We ran hybrid DFT (HSE06) on monoclinic NbO4Sm and found that its calculated energy band gap is 4.30 eV. Measurements on it find a band gap of 4.95 eV (monoclinic fergusonite, powder, UV-vis diffuse reflectance).
We ran DFT (LDA) on Al2MnV [P4/mmm] and found that its mean density of states in a window of roughly ±0.4 eV centred on EF is 0.778 states/eV per atom, its spin polarisation in the vicinity of the Fermi level is -3.27 % and its largest single-site spin moment (m_max) is 2.154 Bohr magnetons.
When AlHf4Zr [P-6] is calculated with LAK (remark: doubtful: it includes the strain energy of another functional's geometry), the mixing enthalpy with respect to P-62m Hf5Al and P-62m Zr5Al is 4.025 meV atom⁻¹.
When In substituting for Mn in TlCuMnSe2 [I-4m2] (1 in 5) is calculated with DFT (r2SCAN) (remark: not the ground state), the ΔE_sub is 1.66 eV.
We ran DFT (r2SCAN) on IOPu [P4/nmm] (remark: doubtful) and found that its calculated energy band gap is 0.00 eV.
When Mo3SSe4Te [Cm] is calculated with rev-vdW-DF2 (remark: doubtful), the CBM effective mass is 0.60 m₀.
When the (110) face of La2NiY [P4mm] (7.4 Å thick film) is calculated with SOGGA (remark: doubtful: it includes the strain energy of another functional's geometry), the surface energy σ is 0.95 J/m².
When Mo substituting for Al (next to 6 Al and 6 Co) in Co2Al5 [P63/mmc] (1 in 20) is calculated with DFT (r2SCAN), the unit-cell parameter a is 7.638 Å, the lattice constant c is 7.555 Å, the ⟨d⟩ from the doped site to its 12 NNs is 2.584 Å and the volume change per atom is 1.125 %.
When the neutral H interstitial (H(i)) in MgPt2Zr2 [P4/mbm] (30 atoms/cell) is calculated with DFT (r2SCAN), the mean density of states in a window of roughly ±0.4 eV centred on EF is 0.586 states/eV per atom.
When the (110) face of Al5In [P4/mmm] (8.3 Å thick film) is calculated with HSE03, the calculated energy band gap is 0.00 eV.
We ran WC on a substitutional Hg impurity at the Ag site (Hg(Ag)) in AgBiF5 [C2/c] (1 out of 4) (remark: doubtful: it includes the strain energy of another functional's geometry) and found that its ΔE_sub is -1.18 eV.
When the (101) surface of Hf2Ni2Ga [P4/mbm] (11.8 Å film) is calculated with r2SCAN-L, the work function φ is 3.57 eV.
We ran DFT (LDA) on a sheet of GeTe [P212121] (1 layer) and found that its E_vac − E_VBM is 4.80 eV.
When a substitutional Ge impurity at the Bi site (Ge(Bi)) in BiCSc2Y [P2/m] (1 out of 6) is calculated with DFT (PBEsol), the mean density of states in a window of roughly ±0.4 eV centred on EF is 0.691 states/eV per atom.
When a substitutional Bi impurity at the Se site (Bi(Se)) in NbS6Se2W3 [Imm2] (1 out of 4) is calculated with BEEF-vdW (remark: doubtful: it includes the strain energy of another functional's geometry), the ΔE_sub is 2.11 eV.
We ran hybrid DFT (HSE06) on AlCTi3 [Pm-3m] and found that its mean density of states in a window of roughly ±0.4 eV centred on EF is 0.447 states/eV per atom.